First-principles data

When monoclinic PtMnTe$_4$ (No. 10) is calculated with r2SCAN+rVV10 (remark: not the ground state), the net magnetic moment μ is 0.56 μB/atom.

We ran r2SCAN+rVV10 on tetragonal FeMn$_2$CoAl$_2$ (No. 139) and found that its net magnetic moment μ is 1.76 μB/atom.

We ran r2SCAN-L on B35 FeGe (-3% (10$\bar{1}$0) biaxial strain) and found that its net magnetic moment μ is 0.71 μB/atom. In the lab, unstrained FeGe (B20, P213) shows a saturation moment per atom of 0.5 μB (bulk, field-saturated helimagnet).

We ran WC on tetragonal GdAg$_2$Si$_2$ (No. 139) and found that its net magnetic moment μ is 0.00 μB/atom.

When YMn2Si2 (yttrium manganese silicide) (I4/mmm, No. 139) (in the unit cell of ScMn2Si2) is calculated with mBEEF, the net magnetic moment μ is 0.85 μB/atom.

When rhombohedral BaRuPb$_2$O$_6$ (No. 148) is calculated with r2SCAN, the net magnetic moment μ is 0.20 μB/atom.

When tetragonal Ag$_2$CdVTe$_4$ (No. 121) (uniaxial [001] strain of -1%) is calculated with HISS (remark: doubtful: it relaxed to a cell whose proportions differ from the given one's by over 8%), the net magnetic moment μ is 0.13 μB/atom.

We ran LDA+U+SOC on trigonal InSnCrF$_6$ (No. 143) and found that its net magnetic moment μ is 0.33 μB/atom.

When tetragonal FeCo$_3$Ga$_4$ (No. 123) is calculated with PBEsol+SOC (remark: doubtful), the net magnetic moment μ is 0.23 μB/atom.

When hexagonal ZrVP (No. 189) (keeping the ZrMoP lattice) is calculated with r2SCAN, the net magnetic moment μ is 0.48 μB/atom.

We ran HSE06 on orthorhombic MnNi$_5$ (No. 65) and found that its net magnetic moment μ is 1.33 μB/atom.

When rhombohedral Y$_6$CoO$_{12}$ (No. 148) is calculated with r2SCAN, the net magnetic moment μ is 0.16 μB/atom.

We ran rev-vdW-DF2 on trigonal MnNiPdSe$_6$ (No. 149) (remark: not the ground state) and found that its net magnetic moment μ is 0.30 μB/atom.

When cubic TiRuNiAl (No. 216) (keeping the TiRuRhAl lattice) is calculated with r2SCAN, the net magnetic moment μ is 0.21 μB/atom.

When trigonal InMnGaF$_6$ (No. 149) (-1.5% (0001) biaxial strain) is calculated with HSE06, the net magnetic moment μ is 0.56 μB/atom.

When rhombohedral NiSiO$_3$ (No. 161) is calculated with PBEsol, the net magnetic moment μ is 0.40 μB/atom.

When tetragonal BaNi$_2$Ti$_2$O$_7$ (No. 139) is calculated with AM05 (remark: not the ground state), the net magnetic moment μ is 0.30 μB/atom.

When tetragonal Co$_2$HfGa (No. 123) (+3% (001) biaxial strain) is calculated with r2SCAN+SOC, the net magnetic moment μ is 0.26 μB/atom. Measurements on unstrained Co2HfGa (Fm-3m) find a saturation moment per atom of 0.15 μB.

When rhombohedral PtFe$_2$Ni (No. 166) is calculated with optB86b-vdW, the net magnetic moment μ is 1.58 μB/atom.

We ran HSE06 on CuAu-I-type MnPd (+1% biaxial (001) strain at constant perpendicular cell length) and found that its net magnetic moment μ is 0.00 μB/atom.

We ran r2SCAN on CsAg2CeCl6 (cesium silver cerium chloride) (R3, No. 146) (in the unit cell of CsNa2CeCl6) and found that its net magnetic moment μ is 0.10 μB/atom.

We ran PBEsol on orthorhombic MnNiIrSn (No. 47) and found that its net magnetic moment μ is 1.01 μB/atom.

When SnVTe4 (P-6m2) is calculated with optB86b-vdW, the net magnetic moment μ is 0.15 μB/atom.

When cubic CaMnCr$_4$Se$_8$ (No. 216) (uniaxial [111] strain of +1%) is calculated with PBEsol, the net magnetic moment μ is 1.21 μB/atom.